First-principles data

zinc-blende InP (No. 216), +0.5% equibiaxial strain in (001); Vashishta (force field); cell volume per atom: 25.4 Å³/atom [experiment: unstrained InP (F-43m): volume 25.27 Å³/atom (diffraction)]
SSeZr, nanosheet; DFT (LDA); theoretical lowest direct bandgap: 1.128 eV
Hf2Si3C5 (R3m); DFT-PBE; conduction-band effective mass: 0.74 m_0
rhombohedral Ni6PtSn4Tb2 (No. 166); DFT-PBE; formation energy from the elements: -0.31 eV per atom
tetragonal HfMn2O9Sr3 (No. 99), -0.75% equibiaxial strain in (001); DFT-PBEsol; net magnetic moment μ: 0.01 Bohr magnetons per atom
PbGe3S4 (Pm); HSE06@PBE; theoretical bandgap: 1.29 eV
β-tridymite O2Si, +1.5% [0001]/[1-100] shear strain; DFT-PBE; E_strained − E_unstrained: 0.538 meV atom⁻¹; stress in shear: 0.680 GPa
LaMnGa2 (P4/mmm); DFT-r2SCAN; net magnetic moment μ: 0.88 Bohr magnetons per atom
orthorhombic Mn2O5Sr2 (No. 55), in the ferromagnetic phase; DFT-PBEsol; largest atomic spin magnetic moment: 3.483 Bohr magnetons [experiment: Mn2O5Sr2 (Pbam): ordered moment 3.44 μB (for Mn, 20 K, neutron powder diffraction)]
rhombohedral ordered Sc0.75In0.25N (No. 166), at the lattice parameters of Sc3GaN4; DFT-PBEsol; mean nearest-neighbour distance: 2.195 Å; average distance from the In site to its 6 nearest neighbors: 2.251 Å
monoclinic Pb5Se6Sn (No. 10), -0.8% equibiaxial strain in (010); PET-OMat-S (machine-learned potential); E_strained − E_unstrained: 0.889 meV atom⁻¹; avg. in-plane stress (+ = tension): -0.625 GPa
tetragonal CuGaI4 (No. 82), (001) plane strained biaxially by +2.25%, remaining dimensions unchanged; DFT (LDA) (remark: doubtful); conduction-band effective mass: 0.41 m_0
tetragonal CaO6SnZr2 (No. 123); DFT-PBEsol; ρ: 5.227 g cm⁻³; mean nearest-neighbour distance: 2.216 Å; cell parameter a: 4.108 Å; cell length c: 8.229 Å; average distance from the Ca site to its 12 nearest neighbors: 2.866 Å
orthorhombic AlAsInN (No. 25), -1.5% equibiaxial strain in (001); PBE+D3; average band velocity magnitude at EF: 7.202 10⁵ m/s
hexagonal N2SiZn (No. 187), at 1.5 GPa; DFT (LDA); density of states within about 0.2 eV of the Fermi energy: 0.361 states/eV per atom; average band velocity magnitude at EF: 4.082 10⁵ m/s
tetragonal Ba3Hf2O9Ta (No. 123); DFT-PBE; ρ: 8.307 g cm⁻³; mean nearest-neighbour distance: 2.253 Å; cell parameter a: 4.172 Å; cell length c: 12.56 Å; average distance from the Hf site to its 6 nearest neighbors: 2.095 Å